DFT results

Nd2Ti4O11 (C2/c) was studied in DFT-HSE06 (remark: 4f levels left out), where its calculated E_gap equals 4.89 eV. Within DFT-HSE06, triclinic Rb(AsF3)(BF4) (P1) is found to have a calculated E_gap of 7.82 eV. Ca2PbO4 (Pbam) was studied in DFT-HSE06, where its calculated E_gap equals 2.75 eV. When Ca2PbO4 (Pbam) is measured, the band gap is 2.94 eV (orthorhombic, powder). Within G0W0 with spin-orbit coupling, CsMgSb (P4/nmm) is found to have a calculated E_gap of 1.63 eV. Within DFT-r2SCAN, Cs3PO4 (Imm2) is found to have a calculated E_gap of 4.21 eV. triclinic LiSb3O4Br2 (P1) was studied in DFT-HSE06, where its calculated E_gap equals 3.34 eV. Ra2CuAsF2 (R3m) was studied in DFT-PBEsol, where its calculated E_gap equals 0.00 eV. Within DFT-r2SCAN, Fe4GaB4 (Immm) is found to have a calculated E_gap of 0.00 eV. trigonal sodium calcium platinum phosphide NaCaPt2P2 (P-3m1) was studied in DFT-r2SCAN, where its calculated E_gap equals 0.00 eV. Within PBE0, cubic lithium oxide Li2O (Fm-3m) is found to have a calculated E_gap of 7.39 eV. Measurements on Li2O (Fm-3m) find a band gap of 8.0 eV (single crystal). Within DFT-HSE06, CsI3Br3 (P1) is found to have a calculated E_gap of 2.54 eV. trigonal SnPBr (P3m1) was studied in DFT-HSE06, where its calculated E_gap equals 2.29 eV.